WC predicts that Pd2NiSn4 (No. 12) has a calculated E_g of 0.00 eV.
rVV10 predicts that C2H6N10O2 (P-1) (-2% biaxial strain in the (001) plane) has an energy relative to the unstrained structure of 1.647 meV per atom and an average in-plane normal stress (+ tensile, − compressive) of -1.618 GPa.
r2SCAN meta-GGA predicts that Sc5Pt4Sn (No. 123) (+2.4% uniaxial strain along [100]) (remark: doubtful: the k-mesh, or the interpolation on it, may be too coarse) has a cell parameter along the c axis of 17.63 angstrom, a shortest bond length from Sc to its first coordination sphere of 2.838 angstrom and an avg. transverse strain ε_T of -1.174 %.
PET-OMat-S (machine-learned potential) gives Au7Al3 (No. 12) a mean atomic volume of 17.5 Å³/atom.
DFT-LDA predicts that Ba2SbSiAs (No. 11) (remark: doubtful: it includes the strain energy of another functional's geometry) has a formation energy per atom of -0.84 eV/atom.
DFT-LDA gives CsK3S2 (Ibam) (remark: doubtful: it includes the strain energy of another functional's geometry) an energy difference ΔE with respect to the P-4m2 ordered configuration of -12.13 meV per atom.
r²SCAN+D3(BJ) predicts that pseudowollastonite-type strontium metasilicate (+2.4% uniaxial strain along [010], other dimensions held) has a calculated lowest direct bandgap of 5.263 eV.
r²SCAN+rVV10 gives WCr2PtC (P4/mmm) a net magnetic moment μ of 0.00 μB per atom.
HSE06 hybrid DFT predicts that LuMn6Se8 (No. 225) (remark: not the ground state) has a formation energy per atom of -0.85 eV/atom.
PET-OMat-S (machine-learned potential) gives TiZr3Ni4 (Pmmm) a bulk elastic modulus of 132 GPa.
GGA-PBEsol gives ordered Cd0.25Zn0.75O (No. 8) a θ_D from elastic constants of 325.2 K.
MACE-MPA-0 (machine-learned potential) gives Ir5Co7 (P3m1) (remark: not the ground state) a mean atomic volume of 12.7 Å³/atom.
BEEF-vdW predicts that Ti3MoRu2 (P-3m1) (remark: doubtful: it includes the strain energy of another functional's geometry) has a formation energy per atom of -0.50 eV/atom.
In experiments on CaLu2O4 (Pnma), the volume is 13.29 Å³/atom (diffraction). CAM-B3LYP predicts that CaLu2O4 (Fd-3m) has a mean atomic volume of 15.2 Å³/atom.
GGA-PBEsol gives CrZn (P4/nmm) (spins up-up-down-down) a mean atomic volume of 12.5 Å³/atom.
r2SCAN meta-GGA predicts that MgZnGeO4 (Cm) (on the lattice of MgZnHfO4) (remark: doubtful: a control may not isolate what it is meant to, or may not be quite as described) has a lowest photon energy hν with α ≥ 10 μm⁻¹ of 3.585 eV, a power reflection coefficient at 589 nm of 12.19 %, a 589 nm refractive index of 2.072, an extinction coefficient κ (λ = 589 nm) of 0.034, a 193 nm refractive index of 2.074 and an extinction coefficient κ (λ = 193 nm) of 0.534.
GGA-PBEsol predicts that RbLiCdSe2 (No. 119) has a mean atomic volume of 26.2 Å³/atom.
HSE06 hybrid DFT gives Mg7MnO8 (No. 123) (remark: doubtful: it includes the strain energy of another functional's geometry) a formation energy per atom of -2.72 eV/atom.
r2SCAN meta-GGA predicts that ordered Mo0.5W0.5Si2 (No. 129) (-1% biaxial strain in the (001) plane) has a cell length a of 3.177 angstrom, a cell parameter along the c axis of 15.68 angstrom, a calculated density of 8.231 g/cm3, a ⟨d_NN⟩ of 2.589 angstrom, a shortest bond length from Mo to its first coordination sphere of 2.590 angstrom and a longest center-to-vertex distance in the Mo coordination polyhedron of 2.628 angstrom.
GGA-PBEsol gives ordered Sc2Te0.75Se0.25 (No. 38) a θ_D from elastic constants of 326.8 K.
r²SCAN+rVV10 gives calcium astatide (No. 164) (+3% biaxial strain in the (0001) plane, other dimensions held) an electron effective mass m* of 0.22 m_e.
GGA-PBEsol gives Bi2ScS4I (No. 12) (remark: doubtful) an electron effective mass m* of 0.81 m_e.
HSE03 gives Y2W (No. 139) (remark: without LO-TO splitting) a top zone-centre optical mode of 183 cm^-1.
OFR2 predicts that PbZn4S3Se2 (No. 44) has a calculated E_g of 1.22 eV.
DFT-LDA predicts that SrAl2As2 (R-3m) has a calculated E_g of 0.00 eV.
r2SCAN meta-GGA predicts that In5GaNAs5 (No. 8) (at 6 GPa) has a mean atomic volume of 23.1 Å³/atom.
GGA-PBEsol gives Si3C4 (No. 12) (on the lattice of Ge3C4) a directionally averaged hole effective mass (harmonic mean) of 0.418 m_e.
r2SCAN meta-GGA gives B19 MoPt (-0.5% uniaxial strain along [100]) an average DOS within approximately ±0.2 eV of the Fermi level of 0.659 states/eV per atom, an avg. Fermi velocity v_F of 3.993 10⁵ m/s, an energy relative to the unstrained structure of 0.605 meV per atom and a uniaxial stress (tension positive) of -2.571 GPa.
In the lab, LaTaO4 (Cmc21) at ambient pressure shows a volume of 13.70 Å³/atom (diffraction). PET-OMat-S (machine-learned potential) gives LaTaO4 (I41/a) (at 20 GPa) a mean atomic volume of 12.4 Å³/atom.
r2SCAN meta-GGA predicts that Pt7Al (No. 225) (+3% uniaxial strain along [111]) has a cell length a of 7.868 angstrom, a calculated density of 19.01 g/cm3, a ⟨d_NN⟩ of 2.745 angstrom, a shortest bond length from Pt to its first coordination sphere of 2.745 angstrom, a longest center-to-vertex distance in the Pt coordination polyhedron of 2.818 angstrom and an avg. transverse strain ε_T of -0.968 %.
GGA-PBEsol predicts that zinc-blende BeS (F-43m) has an electron effective mass m* of 0.36 m_e.
SevenNet-l3i5 (machine-learned potential) predicts that Pt8Sn (I4/mmm) has a mean atomic volume of 16.3 Å³/atom.